Computed values

formula  symmetry  case  lab value  theory  remark  result
Cr2AlAs  P21  -  -  GGA-PBE  -  mean density of states in a window of roughly ±0.2 eV centred on E_F 0.864 states/eV per atom; spin polarisation near the Fermi level 15.57 %; largest local magnetic moment (spin contribution) 1.230 μB
marcasite iron(II) disulfide  Pnnm  -  -  GGA-PBEsol  doubtful  harmonic mean of the directional hole effective masses 0.839 m_e
Na2HgGeO4  Pmm2  -  -  MACE-MPA-0 (machine-learned potential)  -  lowest zone-center optical phonon frequency (negative if imaginary) -320.2 1/cm
Ag3Bi  Pmm2  -  -  rSCAN  -  mean density of states in a window of roughly ±0.2 eV centred on E_F 0.293 states/eV per atom; average electron speed at the Fermi level 9.844 10⁵ m/s
silver  -  -  -  PBEsol+SOC  doubtful  mean density of states in a window of roughly ±0.2 eV centred on E_F 0.282 states/eV per atom
tetragonal tungsten(VI) oxide  P4/nmm  under biaxial strain of -2% in the (110) plane  unstrained WO3 (phase not stated): band gap = 2.8 eV (orthorhombic)  GGA-PBE  -  calculated E_g 0.61 eV
YBiGaN3  P3m1  -  -  GW (G₀W₀@PBE)  -  calculated lowest direct bandgap 0.710 eV
Ba2ZnTeO6  Fm-3m  under biaxial strain of -2% in the (001) plane  -  GGA-PBE  -  energy relative to the unstrained structure 4.748 meV/atom; ⟨σ_∥⟩ (tension positive) -2.879 GPa
silicon carbide  P-6m2  -  SiC (R3m): volume = 10.36 Å³/atom (diffraction)  PET-OMAD-S (machine-learned potential)  -  atomic volume 10.9 Å3/atom
L12 Ni3Pt  Pm-3m  -  -  r²SCAN  doubtful  average electron speed at the Fermi level 2.666 10⁵ m/s
HfWO4  I-4m2  -  -  GGA-PBE  -  ΔH_f -2.50 eV/atom
cadmium germanium phosphide  P-4m2  2 GPa  -  GGA-PBE  doubtful  mean density of states in a window of roughly ±0.2 eV centred on E_F 0.060 states/eV per atom
GeSb2Se2Te2  R3m  -  -  PBE+rVV10L  -  atomic volume 28.5 Å3/atom
Er3NiSi3  C2/m  -  -  GGA-PBE  -  atomic volume 19.2 Å3/atom
TiW  Cmmm  -  -  GGA-PBE  -  atomic volume 16.2 Å3/atom
MgZnO2  P3m1  -  -  GGA-PBEsol  -  harmonic mean of the directional hole effective masses 0.854 m_e
Nb2AsP  Imm2  under biaxial strain of +1% in the (100) plane  -  GGA-PBEsol  -  largest As–ligand distance in the first coordination shell 2.620 Å; strain component in the direction normal to (100) -0.833 %
SnGeSiSe6  P2  +0.8% biaxial strain in the (100) plane  -  GGA-PBEsol  doubtful: the gap is so narrow that the bands may be inverted  effective mass of electrons 0.08 m_e
BN  P-6m2  +3% biaxial strain in the (0001) plane, other dimensions held  -  rev-vdW-DF2  doubtful  harmonic mean of the directional hole effective masses 0.959 m_e
YInSc2O6  R32  8 GPa  -  GGA-PBEsol  -  atomic volume 11.7 Å3/atom
ZrTi4Nb3N8  R3m  uniaxial strain ∥ [0001]: +2%  -  LDA  -  atomic volume 9.9 Å3/atom
Ta2Ru2NiCo3  C2/m  -  -  GGA-PBE  -  mean density of states in a window of roughly ±0.2 eV centred on E_F 1.000 states/eV per atom
SrMg2Bi2  P-3m1  -  -  PET-OMat-S (machine-learned potential)  -  ΔH_f -0.56 eV/atom
MgHgCl2Br2  Cm  -  -  PBE+D3(BJ)  -  calculated lowest direct bandgap 2.294 eV
WMo2Si6  C222  -  -  PET-OMat-S (machine-learned potential)  -  ΔH_f -0.39 eV/atom
InGaS2  Pm  -  -  PBE+D3  -  effective mass of electrons 0.18 m_e
WC-type molybdenum monocarbide  -  -  -  GGA-PBE  -  lowest zone-center optical phonon frequency (negative if imaginary) 517.1 1/cm
Al2PAs  P3m1  +3.6% shear deformation between [1-100] and [0001]  -  GGA-PBEsol  -  mean NN distance 2.392 Å; minimum first-shell coordination distance d_min of As 2.425 Å; largest As–ligand distance in the first coordination shell 2.464 Å
GeZrO4  Cmmm  -  -  GGA-PBE  -  effective mass of electrons 0.38 m_e
CaPbTi2O6  Pmm2  -  -  WC  doubtful: it includes the strain energy of another functional's geometry  ΔH_f -2.98 eV/atom
Fe2O3  R-3c  -1% uniaxial strain along [0001]  -  MACE-MPA-0 (machine-learned potential)  -  energy relative to the unstrained structure 0.603 meV/atom; uniaxial stress (tension positive) -1.722 GPa
HfZrSi2  P4/mmm  -  -  GGA-PBE  -  atomic volume 19.4 Å3/atom